How well do first-principles methods describe C5H11NNiO7S (P21)?

Volume: calculated: r²SCAN+rVV10 8.91 Å³/atom | lab: 9.33 Å³/atom (293 K, diffraction)